First-principles data

- Heusler Ni2MnSn in Fm-3m, (110) surface, 8.6 Å film: DFT (LDA) magnetization M 1.07 μB/atom
- ordered W₀.₇₅Mo₀.₂₅O₃ in P4, niobium substitutional on tungsten (NbW) (site 1 of 3), substituted fraction x = 1/6: DFT (LDA) (remark: doubtful: it includes the strain energy of another functional's geometry) ΔE_sub 0.89 eV
- tantalum niobium molybdenum carbide Ta₂Nb₂Mo₂C₃ in C2/m: PET-MAD-S 1.6 (machine-learned potential) G_VRH 100.1 GPa, Hill Young's modulus E_H 262.9 GPa
- ordered Ga₀.₈Al₀.₂As in I4̄: PBE+D4 electron band mass 0.04 m₀
- zirconium titanium nitride ZrTi₅N₆ in C2/m, (100)-oriented surface, 6.4 Å thick layer: DFT (PBEsol) work function Φ 3.08 eV
- ordered Hf₀.₅Zr₀.₅S₁.₅Se₀.₅ in Pm, phosphorus substitutional on sulfur (PS) (site 3 of 3), substituted fraction x = 1/12: DFT (PBE) calculated largest gap near E_F 0.424 eV, calculated electronic gap between occupied and empty levels 0.000 eV
- Ge9Si7 in Pm, neutral Ge vacancy (site 5 of 9), 32-atom cell, Ge-rich: DFT (PBE) (remark: doubtful: it includes the strain energy of another functional's geometry) defect formation energy 1.93 eV
- InSi₂TaO₈ in I4̄m2, neutral oxygen self-interstitial (Oᵢ), 36-atom cell, μ_i = μ_i(pure element): MACE-MPA-0 (machine-learned potential) defect formation energy 2.43 eV
- ZrTiN2 in P-6m2, (11-20) surface, 7.6 Å film: DFT (r2SCAN) electronic DOS in a window of about ±0.2 eV centered on the Fermi energy 0.447 states/eV per atom
- tin oxide SnO₂, (100)-oriented film, thickness ≈ 7 Å, Se substituted for the outermost O: DFT (PBEsol) work function Φ 4.72 eV
- lanthanum indium nitride LaIn₂N₃ in P3̄m1, neutral nitrogen self-interstitial (Nᵢ), calculated in a cell of 24 atoms: HSEsol (remark: doubtful) net magnetic moment of the simulation cell (spin only) 0.500 μB, max. atomic spin moment m_s 0.103 μB
- ordered Bi₂S₁.₅Te₁.₅ in C2/m, 2D form, number of layers: 2: PBE+D3(BJ) cleavage energy 0.36 J/m²
- 2H-WTe2 in P63/mmc, sheet, 3 layers: DFT (PBE) electron affinity χ 3.67 eV
- ordered Sc₀.₅Al₀.₅N in R3̄m: DFT (LDA) V/N 9.5 Å³/atom
- indium gallium oxide InGaO₃ in R32: DFT (PBEsol) V/N 11.2 Å³/atom; vs experiment: InGaO3 (P63/mmc): volume 11.42 Å³/atom (diffraction)
- Te-I, neutral copper at an interstitial site (Cuᵢ), calculated in a cell of 27 atoms: PBE+D3(BJ) max. displacement of host atoms 0.255 Å